Simulation summary

Calculations on ordered Ge1.5Si1.5N4 (Pm, #6) ([001] axis strained uniaxially by -3%) with PET-OMAD-S+D3(BJ) (machine-learned potential) yield an energy relative to the unstrained cell of 6.899 meV/atom and a uniaxial stress, positive in tension of -6.239 GPa. With PET-OMat-S (machine-learned potential), we obtain for A15 GaV3 ([001] axis strained uniaxially by +1.5%) a volume of 13.7 Å³ per atom. With PBEsol, we obtain for Sn6O (P-31m, #162) (under 2 GPa) a calculated band gap of 0.00 eV. Calculations on Mn2LaKO6 (P4/mmm, #123) (AFM, alternating (001) planes) with PBEsol yield a net moment of 0.00 μB per atom. Calculations on wurtzite CdSe (P63mc, #186) (ε_biax = +1.2% in the (0001) plane) with r2SCAN yield a volume of 29.3 Å³ per atom. In the lab, unstrained CdSe (P63mc) shows a volume of 28.05 Å³/atom (diffraction). Calculations on InAgTe2 (R3m, #160) with rev-vdW-DF2 yield a density of states within about 0.2 eV of the Fermi level of 0.507 states/eV per atom and a mean Fermi velocity of 5.893 10⁵ m/s. With GW (G0W0@LDA), we obtain for zincblende CdS (F-43m, #216) a calculated smallest direct gap of 2.080 eV. Experiment gives it a band gap of 2.4 eV (zincblende, 300 K, direct). With PBE, we obtain for NaCl-type NaH (ε_biax = -1.5% in the (001) plane) an energy relative to the unstrained cell of 1.299 meV/atom and a mean in-plane stress, positive in tension of -1.049 GPa. With PBEsol, we obtain for γ′-Co3Ta a density of states within about 0.2 eV of the Fermi level of 0.899 states/eV per atom and a mean Fermi velocity of 2.711 10⁵ m/s. Calculations on AuO2 (P42/mnm, #136) with r2SCAN+rVV10 yield a calculated band gap of 0.00 eV. With PBE, we obtain for ordered In0.75Ga0.25Sb0.25As0.75 (R3m, #160) (ε_biax = -0.5% in the (0001) plane) a strain normal to the (0001) plane of 0.265 %. With PW91, we obtain for Bi2Se (P-3m1, #164) (+2.4% biaxial strain parallel to (10-10), zero out-of-plane strain) (remark: doubtful) a density of states within about 0.4 eV of the Fermi level of 0.449 states/eV per atom. With SevenNet-0+D3(BJ) (machine-learned potential), we obtain for Bi2TlRbO4 (C2, #5) a lowest optical phonon at the zone centre (negative if imaginary) of 46.70 cm⁻¹. Calculations on WSSe (P-6m2, #187) (-3% biaxial strain parallel to (0001), zero out-of-plane strain) with PBE0 yield a calculated band gap of 2.08 eV. Measurements on WSSe (P3m1) find an optical gap of 1.89 eV (film, 1 layer, 4 K, reflectance contrast and photoluminescence). Calculations on Al5Nb (P6322, #182) (uniaxial strain ∥ [0001]: +1.6%, transverse dimensions constant) with PBE (remark: doubtful: the average over energy may be far from the value at the Fermi level itself, and can even change the other way) yield a density of states within about 0.4 eV of the Fermi level of 0.511 states/eV per atom. Calculations on HgPbSeTe (R3m, #160) with PBE+D3(BJ) (remark: without LO-TO splitting) yield a top optical phonon of 142 cm⁻¹.